Calculated properties

r2SCAN predicts that orthorhombic Nb2MnSi6 (C222, #21) (+3% (001) biaxial strain) has a density of states within about 0.2 eV of the Fermi level of 0.371 states/eV per atom, a spin polarisation near the Fermi level of 0.79 % and a largest spin moment on one atom of 2.536 μB. PET-OMAD-S (machine-learned potential) gives orthorhombic Si2CSn (Pmm2, #25) a bulk modulus of 103 GPa. SevenNet-0 (machine-learned potential) gives hexagonal C2S (P63mc, #186) a volume of 14.3 Å³/atom. In experiments on Ca2SiO4 (P21/c), the volume is 14.02 Å³/atom (298 K, diffraction). PBE gives MgCu2-type BaPd2 (fixed BaRh2 cell) a bulk modulus of 97 GPa. LDA gives Si2SeCTe5 (P3m1) (at 2 GPa) (remark: doubtful) a density of states within about 0.2 eV of the Fermi level of 0.163 states/eV per atom. HSE06 predicts that tetragonal YSc2In2N5 (I4/mmm, #139) has a calculated band gap of 1.68 eV. PBEsol predicts that NiAs-type AuSn has a formation energy of -0.21 eV/atom. When it is measured, the formation enthalpy is -30.5 kJ/mol (at 273 K, by metal solution calorimetry). PBE+D3(BJ) gives trigonal Re2S3Se (P3m1, #156) a density of states within about 0.2 eV of the Fermi level of 0.778 states/eV per atom. PBE predicts that MgZnO2 (P3m1) (-1.5% uniaxial strain along [11-20]) has an electron effective mass of 0.27 m_e. LDA predicts that a sheet of Ti2S3Se has an ionization potential of 6.31 eV. LDA predicts that HfZrN2 (P-3m1) has a density of states within about 0.2 eV of the Fermi level of 0.275 states/eV per atom. r2SCAN predicts that triclinic InGaAl2Sb4 (P1, #1) (P1 ordering, 50% unlike pairs) has a density of 4.906 g/cm³, a mean distance to the nearest neighbour of 2.681 Å, a lattice constant a of 7.661 Å, a lattice constant b of 8.856 Å and a lattice constant c of 8.863 Å.